Q: What does r2SCAN+U give for CrICl (C2/c)?
A: The largest atomic moment is 3.49 μB, the magnetisation is 0.00 T and the lead of parallel spins over the best other order is -6 meV per magnetic atom.

Q: What does DFT (r2SCAN) give for C15 Fe2La?
A: The largest atomic moment is 2.67 μB, the magnetisation is 0.89 T, the size of the spin polarisation at Fermi level is 64 % and the lead of parallel spins over the best other order is 42 meV per magnetic atom.

Task: estimate the r2SCAN+U+rVV10 result for K2CrCl4 (P21/c).
Answer: largest atomic moment 3.44 μB, magnetisation 0.00 T and lead of parallel spins over the best other order -1 meV per magnetic atom

Q: What does r2SCAN+U give for Pb7Fe7F34 (P-1) (remark: the magnetic order is undecided)?
A: The largest atomic moment is 4.05 μB, the magnetisation is 0.10 T and the lead of parallel spins over the best other order is -30 meV per magnetic atom.

Q: What does r2SCAN+U+rVV10 give for Fe2CaSrO4 (P4/mmm)?
A: The largest atomic moment is 3.36 μB, the magnetisation is 0.00 T and the lead of parallel spins over the best other order is -133 meV per magnetic atom.

Task: estimate the PBE+U result for Cu2MnF6 (P21/c).
Answer: largest atomic moment 4.12 μB, magnetisation 0.00 T and lead of parallel spins over the best other order -61 meV per magnetic atom

Q: What does DFT-PBE give for Mn2TiGe2 (I4/mmm)?
A: The largest atomic moment is 2.20 μB, the magnetisation is 0.68 T, the size of the spin polarisation at Fermi level is 3 % and the lead of parallel spins over the best other order is 11 meV per magnetic atom.

Experimentally, MnNaO2 (C2/m) has an ordered moment of 2.92 μB (for Mn, neutron powder diffraction).
Q: What does r2SCAN+U give for alpha-MnNaO2 (C2/m)?
A: The largest atomic moment is 3.32 μB, the magnetisation is 0.00 T and the lead of parallel spins over the best other order is -48 meV per magnetic atom.

In experiments on CrPO4 (Cmcm), the ordered moment is 2.55 μB (for Cr, give or take 0.1, at 5 K, by neutron diffraction, on a powder).
Task: estimate the r2SCAN+U result for CrPO4 (Cmmm).
Answer: largest atomic moment 2.31 μB, magnetisation 0.00 T and lead of parallel spins over the best other order -116 meV per magnetic atom

Q: What does r2SCAN+U+rVV10 give for V2LiF6 (P42/mnm)?
A: The largest atomic moment is 1.91 μB, the magnetisation is 0.58 T, the size of the spin polarisation at Fermi level is 100 % and the lead of parallel spins over the best other order is 14 meV per magnetic atom.

Task: estimate the DFT (r2SCAN) result for PbRbCs2F6 (Fm-3m).
Answer: largest atomic moment 0.17 μB, magnetisation 0.00 T and lead of parallel spins over the best other order -1 meV per magnetic atom

Q: What does DFT (r2SCAN) give for NiFe3As4 (P21/m)?
A: The largest atomic moment is 1.71 μB and the magnetisation is 0.44 T.

Task: estimate the DFT (r2SCAN) result for VKO2 (I-42d).
Answer: largest atomic moment 1.46 μB, magnetisation 0.38 T and lead of parallel spins over the best other order 16 meV per magnetic atom

Task: estimate the DFT (r2SCAN) result for GdRuPH (P4/nmm).
Answer: largest atomic moment 6.91 μB, magnetisation 1.43 T, size of the spin polarisation at Fermi level 13 % and lead of parallel spins over the best other order 8 meV per magnetic atom

Experiment gives FeOF (P42/mnm) an ordered moment of 4.8 μB (for Fe, 4.2 K).
Task: estimate the hybrid DFT (HSE06) result for FeOF (P21/c).
Answer: largest atomic moment 3.85 μB and magnetisation 0.00 T

Task: estimate the DFT-PBE result for Ag2NiCs4O2 (I4/mmm).
Answer: largest atomic moment 1.18 μB, magnetisation 0.00 T and lead of parallel spins over the best other order -2 meV per magnetic atom

Q: What does r2SCAN+rVV10 give for CsMnFeSe3 (C2221)?
A: The largest atomic moment is 4.25 μB, the magnetisation is 0.00 T and the lead of parallel spins over the best other order is -274 meV per magnetic atom.

Task: estimate the DFT (r2SCAN) result for Cr4FeKSe8 (F-43m).
Answer: largest atomic moment 3.66 μB, magnetisation 0.25 T and lead of parallel spins over the best other order -57 meV per magnetic atom

Task: estimate the DFT (r2SCAN) result for Fe3Ta3C (Fd-3m).
Answer: largest atomic moment 2.55 μB, magnetisation 0.76 T, size of the spin polarisation at Fermi level 59 % and lead of parallel spins over the best other order 143 meV per magnetic atom

Experiment gives TiFeO3 (R-3) an ordered moment of 4 μB (for Fe, approximate, neutron diffraction).
Task: estimate the r2SCAN+U result for TiFeO3 (P42/nmc).
Answer: largest atomic moment 3.55 μB, magnetisation 0.00 T and lead of parallel spins over the best other order -16 meV per magnetic atom

Q: What does r2SCAN+U give for FeCo3Na4O8 (R-3m) (remark: the magnetic order is undecided)?
A: The largest atomic moment is 0.94 μB, the magnetisation is 0.08 T and the lead of parallel spins over the best other order is 0.0 meV per magnetic atom.

Q: What does r2SCAN+U give for Cr2LiO4 (Pmc21)?
A: The largest atomic moment is 2.22 μB, the magnetisation is 0.88 T and the lead of parallel spins over the best other order is 11 meV per magnetic atom.

Q: What does DFT (r2SCAN) give for Ni5Mo2Ta12 (F222)?
A: The largest atomic moment is 0.56 μB, the magnetisation is 0.06 T, the size of the spin polarisation at Fermi level is 5 % and the lead of parallel spins over the best other order is 0.0 meV per magnetic atom.

Q: What does DFT (r2SCAN) give for UCoNiSi2 (P4/nmm)?
A: The largest atomic moment is 2.13 μB, the magnetisation is 0.09 T, the size of the spin polarisation at Fermi level is 34 % and the lead of parallel spins over the best other order is -66 meV per magnetic atom.

Q: What does DFT (r2SCAN) give for MoVCrO6 (P42nm) (remark: the magnetic order is undecided)?
A: The largest atomic moment is 2.35 μB, the magnetisation is 0.63 T, the size of the spin polarisation at Fermi level is 100 % and the lead of parallel spins over the best other order is 1 meV per magnetic atom.

Q: What does DFT (r2SCAN) give for spinel Ti2MgO4 (remark: the magnetic order is undecided)?
A: The largest atomic moment is 0.65 μB, the magnetisation is 0.29 T, the size of the spin polarisation at Fermi level is 83 % and the lead of parallel spins over the best other order is 2 meV per magnetic atom.

Task: estimate the DFT (r2SCAN) result for Cr3BC (Cmcm).
Answer: largest atomic moment 1.04 μB, magnetisation 0.00 T, size of the spin polarisation at Fermi level 0.0 % and lead of parallel spins over the best other order -34 meV per magnetic atom

Q: What does r2SCAN+U give for Co2F5 (Cm) (remark: the magnetic order is undecided)?
A: The largest atomic moment is 3.04 μB, the magnetisation is 0.13 T and the lead of parallel spins over the best other order is -23 meV per magnetic atom.

Q: What does r2SCAN+rVV10 give for Mn3O8H4 (P1)?
A: The largest atomic moment is 2.34 μB, the magnetisation is 0.31 T and the lead of parallel spins over the best other order is -46 meV per magnetic atom.

Q: What does r2SCAN+U give for Co5LiO8 (F-43m)?
A: The largest atomic moment is 2.83 μB, the magnetisation is 0.00 T and the lead of parallel spins over the best other order is -26 meV per magnetic atom.

Task: estimate the r2SCAN+U result for FeCoF6 (P2/c).
Answer: largest atomic moment 4.06 μB, magnetisation 0.00 T and lead of parallel spins over the best other order -137 meV per magnetic atom

Task: estimate the r2SCANh result for Ruddlesden-Popper Al2Gd2SrO7.
Answer: largest atomic moment 6.87 μB, magnetisation 0.00 T and lead of parallel spins over the best other order -1 meV per magnetic atom